Compound  Space group  System  Theory  Cell volume per atom [Å3/atom]  experiment
CrTeBr  C2/m  -  r2SCAN+rVV10  26.7  -
RuCa₄O₆  R3̄c, No. 167  -2.4% uniaxial deformation along [0001]  MACE-MPA-0 (machine-learned potential)  13.0  -
Sr3Pd3Ga2Sn  Cm  -  PBEsol  22.7  -
plutonium monotelluride  Pm3̄m, No. 221  -  SevenNet-l3i5 (machine-learned potential)  27.6  PuTe (Fm-3m): volume 29.09 Å³/atom (diffraction)
Cu₇Pt₅  Cm, No. 8  -  CHGNet 0.3.0 (machine-learned potential)  13.6  -
BiSnAu₂  Pmma, No. 51  -  r2SCAN  24.5  -
ScInAl2N4  P4/mmm  -  PET-MAD-S 1.6 (machine-learned potential)  10.3  -
bromoform (CHBr₃)  P6₃, No. 173  pressure: 4.5 GPa  SevenNet-l3i5+D3(BJ) (machine-learned potential)  19.2  -
orthorhombic Ni₄B₃  -  pressure: 6 GPa  r2SCAN  8.0  Ni4B3 (Pnma) at ambient pressure: volume 8.36 Å³/atom (diffraction)
Co₄Fe₃  I4/mmm, No. 139  -  PBEsol  10.9  -
Y5Mo2O12  C2/m  +1.5% uniaxial strain along [100]  PBEsol  13.0  unstrained Y5Mo2O12 (C2/m): volume 13.10 Å³/atom (diffraction)
PtNp  Cmcm, No. 63  -  r2SCAN  23.3  -
Ti₇C₂N₅  C2/m, No. 12  -  PBEsol  9.5  -
Al₂Ge₂O₇  P4₃2₁2, No. 96  -  PBEsol  10.6  Al2Ge2O7 (C2/c): volume 11.39 Å³/atom (diffraction)
LuCuZnAs2  P3m1  -  PET-MAD-S 1.6 (machine-learned potential)  18.7  -
As₂Ge₃S₃Te₃  R3m, No. 160  -  r2SCAN+rVV10  23.8  -
GaHgCsF₆  P312, No. 149  -  r2SCAN  19.9  -
Ti3Co3GeSi2  P-6  -  PET-OMat-S (machine-learned potential)  13.2  -
CdAsP  C2, No. 5  pressure: 0.5 GPa  SCAN+rVV10  20.8  -
KCsI₂O₆  Pm, No. 6  +1.5% (001) biaxial strain  MACE-MPA-0+D3(BJ) (machine-learned potential)  19.7  -
TiZnIn  P63/mmc  -  HSE12s  17.6  -
ZrO2  P3121  -  rigid-ion Morse (force field)  27.8  ZrO2 (P21/c): volume 11.74 Å³/atom (diffraction)
4H(b)-tantalum diselenide  -  -  r2SCAN+D3(BJ)  21.9  volume 21.75 Å³/atom (diffraction)
BaLaNiSbO6  Cm  -  PBEsol  12.9  -